Simulation summary

Task: estimate the PBE0@PBE result for YGaS3 in R3c, #161 (under 0.5 GPa).
Answer: theoretical min. direct gap 4.339 eV

Q: What does GGA-PBE give for MoCoSi in F-43m (-2% biaxial strain in the (001) plane)?
A: The density of states within about 0.2 eV of the Fermi energy is 1.215 states/eV per atom, the average Fermi velocity is 1.976 10⁵ m/s, the spin polarization P close to the Fermi level is 45.58 % and the max. atomic spin moment ms is 0.466 μB.

Q: What does optB88-vdW give for Cd4SSeTe2 in P3m1, #156 (uniaxial strain ∥ [0001]: -1%)?
A: The E_strained − E_unstrained is 0.451 meV per atom and the uniaxial normal stress (compression negative) is -0.462 GPa.

Q: What does GGA-PBE give for ZrMoN2 in P-3m1 (remark: doubtful)?
A: The density of states within about 0.2 eV of the Fermi energy is 0.324 states/eV per atom.

Q: What does GGA-PBE give for Nb2Zr2N3 in I4/mmm, #139 (uniaxial strain ∥ [110]: +2.4%)?
A: The lattice parameter a is 4.571 Å, the unit cell dimension c is 8.726 Å, the density ρ is 7.477 g/cc, the average nearest-neighbor distance is 2.177 Å, the min. Zr–1NN distance is 2.170 Å and the maximum distance from Zr to its first-shell neighbors is 2.286 Å.

Task: estimate the GGA-PBE result for B2 CoAl in Pm-3m.
Answer: polycrystalline Poisson's ratio ν (Hill average) 0.244, isotropic aggregate VP 7.286 km s⁻¹, transverse elastic wave velocity in the polycrystal 4.241 km s⁻¹ and Debye temperature derived from elastic moduli 618.7 K
When it is measured, the Debye temperature is 630 K (calorimetric, adiabatic low-temperature calorimetry).

Task: estimate the PET-MAD-S 1.6 (machine-learned potential) result for MgZn3O4 in P3m1 (-3% uniaxial strain along [0001], other dimensions held).
Answer: E_strained − E_unstrained 6.404 meV per atom and uniaxial normal stress (compression negative) -5.741 GPa

Task: estimate the AM05 result for Co3Ni4Cu3 in P3m1, #156.
Answer: magnetic moment 0.68 μB per atom

Q: What does MACE-MPA-0 (machine-learned potential) give for Ag in R-3m, #166 (remark: without LO-TO splitting)?
A: The highest optical phonon frequency at Γ is 130 cm^-1.

Q: What does GGA-PBEsol give for SrLa2Cu2O6 in I4/mmm, #139?
A: The enthalpy of formation is -2.35 eV/atom.

Task: estimate the WC result for Ti3NbO8 in P-4m2, #115.
Answer: magnetic moment 0.07 μB per atom

Task: estimate the GGA-PBE result for Hf2Ni2Sn in P4/mbm (+0.5% uniaxial strain along [001]).
Answer: lattice parameter a 7.069 Å, unit cell dimension c 3.405 Å, density ρ 11.57 g/cc, average nearest-neighbor distance 2.640 Å, min. Ni–1NN distance 2.516 Å and maximum distance from Ni to its first-shell neighbors 2.791 Å

Task: estimate the PBE0 result for SnGeN2 in P2_1/c, #14.
Answer: theoretical bandgap 2.52 eV

Q: What does PW91 give for GeSi7 in P-43m, #215?
A: The enthalpy of formation is 0.01 eV/atom.

Task: estimate the GGA-PBE result for Ir3Ag2Cu in P3m1, #156 (using the Co3Ag2Cu cell parameters).
Answer: density of states within about 0.4 eV of the Fermi energy 0.793 states/eV per atom

Task: estimate the GW (G0W0 from PBE) result for AlAs.
Answer: theoretical bandgap 2.14 eV
Measurements on it find a band gap of 2.15 eV (300 K).

Task: estimate the GFN1-xTB (tight binding) result for zinc-blende GaAs in F-43m (+4.5% uniaxial strain along [110], other dimensions held).
Answer: E_strained − E_unstrained 13.74 meV per atom and uniaxial normal stress (compression negative) 3.864 GPa

Q: What does MACE-MPA-0 (machine-learned potential) give for Sc6GaAlN8 in P3m1, #156 (remark: doubtful)?
A: The compression modulus is 157 GPa.

Q: What does r²SCAN give for WMoN2 in Pmm2, #25 (uniaxial strain ∥ [100]: +1.5%)?
A: The theoretical bandgap is 0.00 eV.

Q: What does GGA-PBEsol give for MoSi2-type Au2Al (under 16 GPa)?
A: The density of states within about 0.2 eV of the Fermi energy is 0.223 states/eV per atom and the average Fermi velocity is 11.67 10⁵ m/s.

Task: estimate the r²SCAN result for TaNb2WRu2 in P4mm, #99.
Answer: V/N 16.2 A^3/atom

Q: What does MACE-MPA-0 (machine-learned potential) give for ScInSi2O7 in C2, #5?
A: The arithmetic mean of the Voigt and Reuss shear moduli is 64.73 GPa and the isotropic Young's modulus in the Voigt–Reuss–Hill (VRH) scheme is 169.8 GPa.

Task: estimate the GGA-PBEsol result for Sn3SiO8 in Immm, #71.
Answer: electron band mass 0.22 m0

Task: estimate the LDA result for SnSi3C4 in P-43m, #215 (remark: without LO-TO splitting).
Answer: highest optical phonon frequency at Γ 801 cm^-1